Simulation summary

1. Cs2Ba2Cl5Br [Cmmm]: PBEsol volume 42.9 Å³ per atom
2. hexagonal Ta₉Co₂S₆ [#189]: SevenNet-0 (machine-learned potential) volume 18.1 Å³ per atom
3. Ti3Hf3C4Si2 [P3m1]: AM05 volume 13.0 Å³ per atom
4. orthorhombic W₂MoSi₆ [#69], -0.75% axial strain in the [001] direction: MACE-MPA-0 (machine-learned potential) volume 13.5 Å³ per atom
5. tetragonal Sc₃InN₄ [#123]: PBEsol volume 11.5 Å³ per atom
6. In2S3 [R-3c]: PBE volume 22.9 Å³ per atom [experimental value: volume = 21.83 Å³/atom (diffraction)]
7. cubic Mn₃AlC [#221], under 10 GPa pressure: PBE volume 10.5 Å³ per atom
8. rhombohedral MgSnN₂ [#160]: AM05 volume 14.5 Å³ per atom
9. CuPtInPb [F-43m]: PBEsol volume 18.7 Å³ per atom
10. Mg3Na2P2S [P4/mmm]: PBEsol volume 18.8 Å³ per atom
11. hexagonal Ta₃AlC₂ [#194], ε_biax = -0.75% in the (0001) plane: PBE volume 13.2 Å³ per atom [experimental value: unstrained Ta3AlC2 (P63/mmc): volume = 13.32 Å³/atom (293 K, diffraction)]
12. α-cristobalite SiO2 [P41212], +2.4% biaxial strain in the (001) plane: non-SCC DFTB (tight binding) volume 14.3 Å³ per atom [experimental value: unstrained SiO2 (P41212): volume = 14.35 Å³/atom (diffraction)]
13. orthorhombic Ga₅AlP₆ [#21]: r2SCAN volume 20.3 Å³ per atom
14. orthorhombic CaPbHf₂O₆ [#38], under 2.5 GPa pressure: PBEsol volume 13.1 Å³ per atom
15. rock-salt NaF, under 2 GPa pressure: MACE-MPA-0 (machine-learned potential) volume 12.6 Å³ per atom [experimental value: NaF (Fm-3m) at ambient pressure: volume = 12.44 Å³/atom (303 K, diffraction)]
16. monoclinic PtIr₂NiSi₄ [#6]: PET-OMat-S (machine-learned potential) volume 14.2 Å³ per atom
17. monoclinic NiAuSn₆Bi₂ [#5]: MACE-MPA-0 (machine-learned potential) volume 25.9 Å³ per atom
18. cubic LiRuIn₂ [#225], ε_biax = +1.5% in the (110) plane: SevenNet-0 (machine-learned potential) volume 17.7 Å³ per atom [experimental value: unstrained LiRuIn2 (Fm-3m): volume = 16.69 Å³/atom (diffraction)]
19. orthorhombic LiLaGeP₂ [#47]: SevenNet-0 (machine-learned potential) volume 19.9 Å³ per atom
20. hexagonal ZrN [#194]: LDA volume 11.7 Å³ per atom [experimental value: ZrN (Fm-3m): volume = 11.99 Å³/atom (diffraction)]
21. cubic BiSb [#216]: PBEsol volume 43.5 Å³ per atom
22. CoFeF5 [P21/c]: PBE+U volume 13.7 Å³ per atom
23. ScP2S4Br [P4/mmm]: r2SCAN volume 23.4 Å³ per atom
24. monoclinic SnGe₄SSe₄ [#12], ε_biax = +1% in the (001) plane: PBEsol volume 22.2 Å³ per atom